formula & space group & method & atomic volume [Å³ per atom] & experiment \\
\hline
TeO3 & R-3c & PBEsol & 11.7 & volume 11.35 Å³/atom (diffraction) \\
MgLaCuZn & Imm2 & BEEF-vdW & 21.9 & - \\
LaTiNO2 & I212121 & MACE-MPA-0 (machine-learned potential) & 12.5 & - \\
Mn$_2$FeNi & Pmm2 & PBEsol & 10.1 & - \\
Mg$_2$YRu$_2$ & I4/mmm & r2SCAN+rVV10 & 19.9 & - \\
Cu$_3$P$_2$ & P$\bar{4}$m2 & HSE06 & 13.9 & - \\
VWCo$_2$Sb$_2$ & P$\bar{4}$m2 & optB86b-vdW & 16.8 & - \\
HfPtPdAg & I$\bar{4}$m2 & PET-OMAD-S (machine-learned potential) & 16.2 & - \\